First-principles data

GLLB-SC run on hexagonal Al₂BN₃ (P6₃mc), at p = 12 GPa finished: m_e* = 0.52 m_0
PBEsol+D3(BJ)+SOC run on tetragonal Al₂AsSb (P4̄m2) finished: transverse wave speed c_T in a polycrystalline solid = 2.847 km s⁻¹, Θ_D (elastic) = 322.5 K
SevenNet-l3i5 (machine-learned potential) run on orthorhombic MgZn₂O₃ (Imm2), +3% equibiaxial strain in (001) finished: E(ε) − E(0) = 6.006 meV per atom, half-trace of the in-plane stress tensor (compression negative) = 2.500 GPa
PBEsol run on hexagonal tin carbide (P6₃mc), ε_[11̄00] = -1.5%, uniaxial finished: m_e* = 0.09 m_0
r2SCAN run on HfSeTe, two-dimensional structure finished: ionisation energy = 5.02 eV
PBE run on tetragonal scandium oxysulfide (I4/mmm) finished: V/N = 14.2 Å³/atom; vs experiment: Sc2O2S (P63/mmc): volume 13.43 Å³/atom (diffraction)
SevenNet-l3i5 (machine-learned potential) run on orthorhombic W₂Re (Fmmm), +1% equibiaxial strain in (001) finished: E(ε) − E(0) = 4.962 meV per atom, half-trace of the in-plane stress tensor (compression negative) = 4.869 GPa
PET-OMat-S (machine-learned potential) run on trigonal NiZnPb₂ (P3̄m1) finished: lowest zone-centre optic mode frequency (negative when imaginary) = 78.56 cm^-1